DFT results

[vdW-DF2] Ga5N4Sb in Cm (remark: doubtful): density of states within about 0.2 eV of the Fermi level = 0.105 states/eV per atom
[DFT (r2SCAN)] CsLiMgTe2 in C2/m (remark: doubtful): hole mass (harmonic mean over directions) = 0.723 m_e
[r2SCAN+D3(BJ)-ATM+SOC] YZnSi in I4_1md: energy of formation = -0.74 eV per atom
[optB88-vdW] Zr5S2Se6Te2 in P3m1 (remark: doubtful: it includes the strain energy of another functional's geometry): energy of formation = -1.44 eV per atom
[DFT (PBEsol)] SnGeSi2O8 in Cmmm: transverse speed of sound in a polycrystal = 5.077 km/s, elastic Debye temperature = 799.5 K
[DFT (PBEsol)] Mo3Rh2Cu3 in P-4m2: resistivity at 300 K = 35.5 μΩ cm
[DFT (PBEsol)] pseudowollastonite-type SrSiO3, biaxially strained by -1.6% in the (100) plane: volume = 14.5 Å³ per atom [experiment: unstrained SrSiO3 (C2/c): volume = 14.92 Å³/atom (293 K, diffraction)]
[DFT (r2SCAN)] CeCoGe3 in I4mm, +1% [100] uniaxial strain: volume = 17.9 Å³ per atom [experiment: unstrained CeCoGe3 (I4mm): volume = 18.34 Å³/atom (diffraction)]
[DFT-LDA] L12 Pd3Sn in Pm-3m: volume = 15.3 Å³ per atom [experiment: volume = 15.61 Å³/atom (diffraction)]
[PET-OMat-S (machine-learned potential)] rhombohedral perovskite LaGaO3, 5 GPa: mean lattice thermal conductivity at 300 K = 3.424 W/(m K), lattice thermal conductivity across the c axis at 300 K = 3.248 W/(m K), lattice thermal conductivity along the c axis at 300 K = 3.776 W/(m K), mean lattice thermal conductivity at 300 K with a single isotope of each element = 3.431 W/(m K)
[r2SCAN+D3(BJ)] LaLiZn2Al in Imm2: density of states within about 0.2 eV of the Fermi level = 0.701 states/eV per atom
[DFT (PBEsol)] Pb2MgSnSe4 in P2/m, +0.75% uniaxial strain along [010]: energy relative to the unstrained cell = 0.273 meV/atom, uniaxial stress, positive in tension = 0.451 GPa